Calculated properties

Calculations on Nb2RuPtSn2 (I-42d) with HSE06 yield a computed bandgap of 1.15 eV.
Calculations on I1 O8 Sc2 Tl1 (#65) with r2SCAN yield a computed bandgap of 1.94 eV.
With HSE06, we obtain for Ca4 N4 Ti1 (#2) a computed bandgap of 2.48 eV.
With HSE06, we obtain for Na1 O6 Ra2 Re1 (#225) a computed bandgap of 3.35 eV.
Calculations on Ca7 Cl12 S1 (#148) with HSE06 yield a computed bandgap of 6.06 eV.
With HSE06, we obtain for As1 Au2 Ca2 P1 (#187) a computed bandgap of 0.00 eV.
Calculations on Co1 La1 Si2 (#166) with r2SCAN yield a computed bandgap of 0.00 eV.
Measurements on Ca1 In2 O4 (Pnma) find a band gap of 3.88 eV (orthorhombic, powder, diffuse reflectance). With r2SCAN, we obtain for Ca1 In2 O4 (#62) a computed bandgap of 2.65 eV.
With r2SCAN, we obtain for Al1 C2 Hf4 (#63) a computed bandgap of 0.00 eV.
Calculations on TlGeIBr2 (Cm) with r2SCAN+rVV10 yield a computed bandgap of 0.80 eV.
Calculations on Ca2 Pd1 Si1 (#38) with HSE06 yield a computed bandgap of 0.00 eV.
With HSE06, we obtain for Cs3HBr2 (P-3m1) a computed bandgap of 4.08 eV.
With HSE06, we obtain for Cu1 O2 Se2 Sr2 Zn1 (#156) a computed bandgap of 0.19 eV.
Calculations on Sm2Mo3O12 (C2/c) with r2SCAN (remark: 4f levels left out) yield a computed bandgap of 3.71 eV.
Calculations on In4SbAs3 (P-43m) with HSE06 yield a computed bandgap of 0.21 eV.
Calculations on Ba1 Bi1 I1 O6 (#149) with HSE06 yield a computed bandgap of 4.03 eV.
With r2SCAN, we obtain for Rh2 Sc3 Si2 (#57) a computed bandgap of 0.00 eV.
With HSE06, we obtain for Au1 In1 Ni1 (#74) a computed bandgap of 0.00 eV.
Calculations on Sr₂Fe₂F₁₀·H₂O (#64) with HSE06 yield a computed bandgap of 5.10 eV.
With HSE06, we obtain for F15 Hf3 Pr1 (#160) (remark: 4f levels left out) a computed bandgap of 9.21 eV.
With HSE06, we obtain for Rb1 S4 Ti1 Y1 (#11) a computed bandgap of 3.04 eV.
Calculations on C₁₁H₉N₃O₄ (#11) with HSE06 yield a computed bandgap of 3.92 eV.
With HSE06, we obtain for FrCuO2 (Cmcm) a computed bandgap of 2.95 eV.
With HSE06, we obtain for NASICON-type RbTi₂(PO₄)₃ a computed bandgap of 4.45 eV.